According to r²SCAN, the tantalum tungsten titanium carbide TaWTi3C5 (R3m) has a cell volume per atom of 10.4 A^3/atom. At the PBEsol level, RbSbTe2 (R3m) shows a cell volume per atom of 36.5 A^3/atom. According to PET-MAD-S 1.6 (machine-learned potential), hexagonal WSi2 has a cell volume per atom of 13.3 A^3/atom. Experimentally, WSi2 (I4/mmm) has a volume of 13.48 Å³/atom (diffraction). According to PET-OMat-S (machine-learned potential), the strontium ruthenium iron oxide Sr3RuFe2O9 (P-3m1) (-1% biaxial strain in the (11-20) plane) has a cell volume per atom of 12.3 A^3/atom.